Simulation summary

Compound; Space group; Method; Remark; V/N [Å^3/atom]; experimental value
alpha-MoO3; Pnma, No. 62; revPBE+D3; D3 may have made this false; 12.8; volume = 12.68 Å³/atom (293 K, diffraction)
CuSiO3·H2O dioptase; -; PBE+D3; -; 10.1; volume = 9.34 Å³/atom (diffraction)
half-Heusler ZrNiSn; F-43m, No. 216; revPBE; -; 19.7; volume = 18.91 Å³/atom (diffraction)
β-SrCN2; -; r²SCAN+D3; -; 17.0; volume = 17.12 Å³/atom (293 K, diffraction)
filled skutterudite EuRu4Sb12; -; HSE06+D3; -; 22.5; -
KAsSe2; Cc, No. 9; HSE06; -; 33.5; KAsSe2 (P1): volume = 30.79 Å³/atom (diffraction)
cubic Laves phase ScNi2; -; LAK; -; 14.0; volume = 13.84 Å³/atom (diffraction)
CoBr2; P-3m1, No. 164; r²SCANh; -; 25.9; -
akimotoite (MgSiO3); R-3; r²SCANh; -; 8.7; volume = 8.75 Å³/atom (diffraction)
CdCr2S4 thiospinel; -; rev-vdW-DF2; -; 19.2; volume = 19.05 Å³/atom (diffraction)
AlBr3; P21/c; rev-vdW-DF2; -; 32.4; volume = 34.16 Å³/atom (293 K, diffraction)
D03 Fe3Si; -; revPBE+D3; -; 10.6; volume = 11.34 Å³/atom (diffraction)
ferroelectric LiTaO3; R3c; PBE+D3; -; 10.5; volume = 10.57 Å³/atom (293 K, diffraction)
La5Ge3; P6_3/mcm, No. 193; r2SCAN; -; 30.7; -
MgBr2; P-3m1, No. 164; PBE+D3; -; 26.4; -
C15 ZrFe2; Fd-3m, No. 227; MS2; -; 14.2; volume = 14.83 Å³/atom (diffraction)
β-GaS; P6_3/mmc, No. 194; r2SCAN; -; 22.6; volume = 21.57 Å³/atom (diffraction)
Pb2Nb2O3(SeO3)4; C2/c; optB86b-vdW; -; 15.6; volume = 15.45 Å³/atom (293 K, diffraction)
monoclinic Cu2GeS3; Cc; revPBE; -; 19.4; -
Li2In2SiS6; Cc, No. 9; r2SCAN; -; 22.4; volume = 21.87 Å³/atom (296 K, diffraction)
B1 BaO; -; r2SCAN; -; 21.7; -
Nb5Si3; I4/mcm; PBE0; -; 15.9; volume = 16.03 Å³/atom (diffraction)
K3Ta2AsSe11; Cc, No. 9; LDA; -; 25.5; volume = 27.78 Å³/atom (diffraction)
K3SmGa3B12S12I; P6_322, No. 182; BEEF-vdW; -; 21.6; volume = 21.05 Å³/atom (293 K, diffraction)